How well do first-principles methods describe ThNi2B2C (I4/mmm)?

Lattice constant a: calculated: r2SCAN 3.688 Å | lab: 3.7 Å (polycrystal, powder X-ray diffraction)